DFT results

| compound | symmetry | case | functional | remark | result | experiment |
|---|---|---|---|---|---|---|
| In₄Si₃GeO₁₄ | R3̄m | - | PBEsol | - | enthalpy of formation -2.2 eV/atom | - |
| SrLaVO₄ | Fmm2 | - | r2SCAN | - | near-Fermi-level density of states (DOS, window half-width ≈ 0.4 eV) 0.234 states/eV per atom; degree of spin polarisation around EF 99.21 %; largest single-site spin moment (m_max) 1.544 μ_B; relative energy E_rel (reference: Cmmm structure) -4.08 meV atom⁻¹ | - |
| Ag2MgI4 | Cmmm | - | r2SCAN | - | Hill shear modulus 9.95 GPa; VRH-averaged elastic modulus E 26.60 GPa; Hill-averaged Poisson ratio 0.337; isotropic aggregate VP 2.712 km/s; polycrystalline shear wave velocity 1.346 km/s | - |
| TaPt₄Al₅ | P4/mmm | - | PET-OMat-S (machine-learned potential) | - | enthalpy of formation -0.8 eV/atom | - |
| ordered Hf₁.₅Ti₀.₅N | Amm2 | -0.5% biaxial strain in the (001) plane | PBEsol | - | cell volume per atom 14 Å3/atom | - |
| Ba₃SeO₆ | R3̄ | - | AM05 | - | calculated bandgap energy 3.0 eV | - |
| C₃N | Cmmm | - | r²SCAN+rVV10 | - | a 4.255 angstrom; unit cell dimension b 7.367 angstrom; cell parameter along the c axis 6.253 angstrom; density 1.696 g/cm3; average nearest-neighbour interatomic distance 1.340 angstrom | - |
| rhombohedral perovskite LaCuO₃ | - | -1% biaxial strain in the (0001) plane | PBEsol+DMFT | - | maximum PM-phase persistent d-shell moment 0.105 μ_B; largest instantaneous d-shell moment m_inst 0.942 μ_B; quasiparticle mass enhancement 1.315 | - |
| SrCuAs | I4₁md | - | PET-OMat-S (machine-learned potential) | - | frequency of the lowest Γ-point optical mode (negative values denote imaginary frequencies) 86.19 1/cm | - |
| Pt₃CuNi₄ | Pmm2 | - | PBEsol+DMFT | - | maximum PM-phase persistent d-shell moment 0.403 μ_B; largest instantaneous d-shell moment m_inst 1.054 μ_B; quasiparticle mass enhancement 1.895 | - |
| Na₂UBr₆ | Fm3̄m | - | PET-OMat-S (machine-learned potential) | without LO-TO splitting | top zone-centre optical mode 188 1/cm | - |
| LuGaO₃ | Pm3̄m | - | DD-RSH-CAM | - | calculated bandgap energy 5.6 eV | - |
| CrPt₅ | P4/mmm | - | r2SCAN | - | near-Fermi-level density of states (DOS, window half-width ≈ 0.2 eV) 1.173 states/eV per atom; degree of spin polarisation around EF 39.76 %; largest single-site spin moment (m_max) 3.007 μ_B | - |
| Pb₃CdSe₄ | Amm2 | at 2 GPa | r²SCAN+rVV10 | - | strong-absorption onset (α = 10 μm⁻¹) 1.709 eV; reflectance R at λ = 589 nm 48.06 %; real refractive index (589 nm) 4.927; real refractive index (193 nm) 1.078; Im(ñ) at 193 nm 1.901 | - |
| Bi₃AsS₃Te₃ | Pm | - | HSE06 | - | calculated bandgap energy 0.7 eV | - |
| body-centered cubic Al | - | at 5 GPa | LDA | - | near-Fermi-level density of states (DOS, window half-width ≈ 0.2 eV) 0.401 states/eV per atom; average band velocity magnitude at EF 16.09 10⁵ m/s | - |
| C₁₀H₆Ga₂F₄N₄ | C2/m | +1.5% uniaxial strain along [001] | HSE06+D3(BJ) | doubtful | hole effective mass (harmonic mean over directions) 3.211 m_e | - |
| TiTe | P6̄m2 | - | SCAN | - | cell volume per atom 21 Å3/atom | TiTe (P63/mmc): volume = 20.34 Å³/atom (diffraction) |
| AgCuBi | I4/mmm | - | r2SCAN | - | calculated bandgap energy 0.0 eV | - |
| V4Pt | Fmmm | at 12 GPa | HSE06 | - | calculated bandgap energy 0.0 eV | - |
| Ag₂ZnSnS₃Te | Cm | Cm order with 67% unlike pairs | LDA | doubtful: it includes the strain energy of another functional's geometry | E − E(Cm order, 100% unlike pairs) 24.67 meV atom⁻¹ | - |
| Bi2PS2 | C2/m | - | LAK | - | hole effective mass (harmonic mean over directions) 0.333 m_e | - |
| C₁₁H₆ClO₃P | P1̄ | - | rVV10 | - | frequency of the lowest Γ-point optical mode (negative values denote imaginary frequencies) 34.54 1/cm | - |
| Ba₆SiGeO₂ | P4/mmm | - | HSE06 | - | frequency of the lowest Γ-point optical mode (negative values denote imaginary frequencies) 27.16 1/cm | - |
| nevskite (BiSe) | - | - | vdW-DF3-opt1 | - | cell volume per atom 29 Å3/atom | BiSe (Fm-3m): volume = 26.87 Å³/atom (diffraction) |
| Ti₄AlC₂O | P6̄m2 | - | r2SCAN | - | density 4.526 g/cm3; average nearest-neighbour interatomic distance 2.208 angstrom; a 3.019 angstrom; cell parameter along the c axis 12.02 angstrom; mean bond length between the Al site and its 12 nearest neighbours 2.942 angstrom | - |
| HfCoPdIn | P4/nmm | - | PBEsol | doubtful | near-Fermi-level density of states (DOS, window half-width ≈ 0.4 eV) 0.603 states/eV per atom; degree of spin polarisation around EF 1.15 %; largest single-site spin moment (m_max) 0.720 μ_B | - |
| BaScAgSe₃ | P2₁/m | -0.8% biaxial strain in the (001) plane | r2SCAN | - | d_max from Ba to its first coordination shell 3.547 angstrom; relative change in the (001) interplanar spacing 0.754 % | - |
| AgCu₂AsSe₄ | I4̄2m | on the lattice of AgCu2SbSe4 | HSE06 | doubtful | calculated bandgap energy 0.5 eV | - |
| La2SiO2 | I4/mmm | - | r2SCAN | - | cell volume per atom 22 Å3/atom | - |
| FeRhO₄ | Imm2 | - | r2SCAN | - | magnetic moment 0.1 Bohr magnetons per atom | - |
| Rb₂TlScCl₆ | P4/mmm | - | TPSS | - | near-Fermi-level density of states (DOS, window half-width ≈ 0.2 eV) 0.164 states/eV per atom | - |